First-principles data

Task: estimate the HSE06 result for neutral O at an interstitial site (O<sub>i</sub>) in La<sub>3</sub>CrAlS<sub>7</sub> [P6<sub>3</sub>, hexagonal] (24-atom cell).
Answer: calculated gap between the highest occupied and lowest unoccupied levels 1.812 eV, total spin magnetic moment of the cell 8 μ_B and maximum atom-resolved spin moment 3.623 μ_B

Task: estimate the r²SCAN+rVV10 result for a neutral H interstitial in Nb3Ru [Fm-3m] (32-atom cell).
Answer: density of electronic states g(E) within roughly 0.4 eV on either side of the Fermi level 0.539 states/eV per atom

Task: estimate the PET-OMat-S (machine-learned potential) result for Ga<sub>2</sub>Al<sub>2</sub>BAs<sub>5</sub> [R3m, rhombohedral].
Answer: G<sub>Hill</sub> 42.34 GPa, VRH-averaged elastic modulus E 105.7 GPa, elastic tensor component C<sub>11</sub> 127.5 GPa, elastic tensor component C<sub>12</sub> 42.65 GPa, elastic tensor component C<sub>13</sub> 34.04 GPa and elastic tensor component C<sub>33</sub> 153.3 GPa

Q: What does r²SCAN give for Au<sub>3</sub>CuIn<sub>2</sub>Sn<sub>6</sub>(10-10) [P-3m1, trigonal] (7.6 Å film)?
A: The mean NN distance is 2.762 angstrom, the extent of the slab's atomic coordinates along the surface normal is 7.201 angstrom and the separation of the closest pair of atoms is 2.638 angstrom.

Task: estimate the r²SCAN result for a neutral Rh interstitial in Rh [Fm-3m] (27-atom cell).
Answer: max. displacement of host atoms 0.369 angstrom

Task: estimate the HSE06 result for a sheet of BiRhBr6.
Answer: calculated largest spacing between adjacent energy levels near the Fermi level 2.825 eV and calculated gap between the highest occupied and lowest unoccupied levels 2.825 eV

Q: What does GGA-PBEsol give for the (001) surface of Au2SnBi [Pmmn] (7.8 Å film)?
A: The density of electronic states g(E) within roughly 0.2 eV on either side of the Fermi level is 0.465 states/eV per atom.

Q: What does LC-ωPBE give for vanadium at the Sn position in LN-type ZnSnO<sub>3</sub> (1 in 8)?
A: The total spin magnetic moment of the cell is 1 μ_B and the maximum atom-resolved spin moment is 1.074 μ_B.

Q: What does LDA give for Al substituting for Sn (next to 1 Ge and 3 Sn) in Sn3Ge7Si2 [P3m1] (1 in 9) (remark: doubtful)?
A: The density of electronic states g(E) within roughly 0.4 eV on either side of the Fermi level is 0.117 states/eV per atom.

Task: estimate the HSE06 result for the (100) surface of Y3Ir [Pnma] (10.7 Å film).
Answer: calculated electronic band gap 0.00 eV
Experimentally, bulk Y3Ir (Pnma) has a band gap of 0 eV (metallic, no gap).

Q: What does r²SCAN give for RuCo2Cu [P4/mmm]?
A: The density of electronic states g(E) within roughly 0.4 eV on either side of the Fermi level is 0.568 states/eV per atom, the spin polarization around the Fermi energy is -23.17 % and the maximum atom-resolved spin moment is 2.042 μ_B.

Q: What does r²SCAN give for Zn at the Ni position (ZnNi) in MoNi<sub>2</sub>Cu [P4/mmm, tetragonal] (1 in 16)?
A: The density of electronic states g(E) within roughly 0.4 eV on either side of the Fermi level is 0.718 states/eV per atom.

Q: What does LDA give for Zn<sub>6</sub>Se<sub>5</sub>Te [P31m, trigonal]?
A: The calculated smallest valence-to-conduction band gap at the same k-point is 0.904 eV.

Q: What does r²SCAN give for SrCa3Au2O4Cl2 [Pm]?
A: The energy relative to the composition-weighted average of Ca<sub>2</sub>AuO<sub>2</sub>Cl and Sr<sub>2</sub>AuO<sub>2</sub>Cl in their R-3m forms is 8.028 meV atom⁻¹.

Q: What does HSE06 give for RbEuS<sub>2</sub>(11-20) [R-3m, rhombohedral] (8.3 Å film) (remark: doubtful: it includes the strain energy of another functional's geometry)?
A: The surface energy σ is 0.59 J m-2.

Task: estimate the PET-OMat-S (machine-learned potential) result for VMo<sub>4</sub>GeSi<sub>2</sub> [I4/mcm, tetragonal] (remark: without LO-TO splitting).
Answer: maximum zone-center phonon frequency (no LO-TO splitting) 402 cm-1

Task: estimate the r²SCAN result for Nb substituting for Fe in FeAl [Pm-3m] (1 in 16) (remark: doubtful).
Answer: unit-cell parameter a 2.949 angstrom, average bond length at the dopant site (8 nearest neighbors) 2.727 angstrom and volume change per atom 10.73 %

Q: What does HSE06+D3(BJ) give for an ultrathin sheet of HfVS<sub>2</sub>Se<sub>2</sub> [C2/m, monoclinic] (1 layer)?
A: The calculated electronic band gap is 0.00 eV.

Q: What does HSE06 give for Ti7FeIn4N4 [C2/m] (close pair) (remark: doubtful: it includes the strain energy of another functional's geometry)?
A: The pair association energy (negative favors association) is 0.232 eV.

Task: estimate the rVV10 result for Na<sub>2</sub>TeI<sub>6</sub> [R-3, rhombohedral].
Answer: harmonic average of the effective mass of holes over crystal directions 1.042 m_e, G<sub>Hill</sub> 7.29 GPa, VRH-averaged elastic modulus E 18.89 GPa, elastic tensor component C<sub>11</sub> 26.11 GPa, elastic tensor component C<sub>12</sub> 9.40 GPa and elastic tensor component C<sub>13</sub> 11.11 GPa

Task: estimate the rMS-RPBEl result for neutral C at an interstitial site (C<sub>i</sub>) in HfFeB<sub>4</sub> [Cmmm, orthorhombic] (24-atom cell, from the pure elements) (remark: doubtful: it includes the strain energy of another functional's geometry).
Answer: defect formation enthalpy ΔH<sub>f</sub> 5.00 eV

Task: estimate the GGA-PBEsol result for Mn<sub>3</sub>FeCoPd<sub>2</sub>Ni [C2/m, monoclinic].
Answer: mean separation ⟨d⟩ between iron and its 12 closest neighbors 2.688 angstrom and mean separation ⟨d⟩ between manganese and its 12 closest neighbors 2.688 angstrom

Task: estimate the GGA-PBEsol result for HfMoN<sub>2</sub>(100) [Pnma, orthorhombic] (8.1 Å film).
Answer: density of electronic states g(E) within roughly 0.2 eV on either side of the Fermi level 0.347 states/eV per atom

Q: What does r²SCAN+SOC give for Ti2TaMoC3 [P-1] (remark: doubtful: it includes the strain energy of another functional's geometry)?
A: The formation energy from the elements is -0.74 eV per atom.

Q: What does HSE06 give for Mg<sub>4</sub>Zr<sub>4</sub>Pd<sub>3</sub>Pt<sub>5</sub> [Cm, monoclinic]?
A: The density of electronic states g(E) within roughly 0.4 eV on either side of the Fermi level is 0.474 states/eV per atom and the energy relative to the composition-weighted average of MgZrPd<sub>2</sub> and MgZrPt<sub>2</sub> in their P63/mmc forms is -17.26 meV atom⁻¹.

Q: What does HSE06 give for MnNi<sub>3</sub>(100) [I4/mmm, tetragonal] (3.5 Å film)?
A: The density of electronic states g(E) within roughly 0.2 eV on either side of the Fermi level is 0.192 states/eV per atom, the spin polarization around the Fermi energy is -23.28 % and the maximum atom-resolved spin moment is 4.253 μ_B.

Q: What does GAM give for a (001)-cut slab of ZnWO<sub>4</sub> (about 8 Å thick ({101} on the underlying tetragonal axes))?
A: The calculated electronic band gap is 2.13 eV.

Q: What does optPBE-vdW give for a neutral W vacancy defect (VW) in WCo<sub>3</sub>Ni<sub>4</sub> [I4/mmm, tetragonal] (32-atom cell, from the pure elements) (remark: doubtful: it includes the strain energy of another functional's geometry)?
A: The defect formation enthalpy ΔH<sub>f</sub> is 1.27 eV.

Task: estimate the HSE06 result for Ba<sub>3</sub>ZnN<sub>2</sub>O(110) [P4/mmm, tetragonal] (14.4 Å film).
Answer: surface energy σ 0.35 J m-2

Q: What does r²SCAN give for neutral antisite Au on the P sublattice (AuP) in SrAuP [Pmmm, orthorhombic] (24-atom cell)?
A: The density of electronic states g(E) within roughly 0.4 eV on either side of the Fermi level is 0.248 states/eV per atom.

Q: What does HSE06 give for a neutral Se vacancy defect (VSe) in Ba<sub>2</sub>TaS<sub>2</sub>Se<sub>2</sub> [I4/mmm, tetragonal] (35-atom cell)?
A: The density of electronic states g(E) within roughly 0.4 eV on either side of the Fermi level is 0.366 states/eV per atom.

Task: estimate the r²SCAN result for Zr<sub>3</sub>IrRh<sub>2</sub>Zn<sub>3</sub> [P-62m, hexagonal].
Answer: mean atomic volume 16.7 Å³ per atom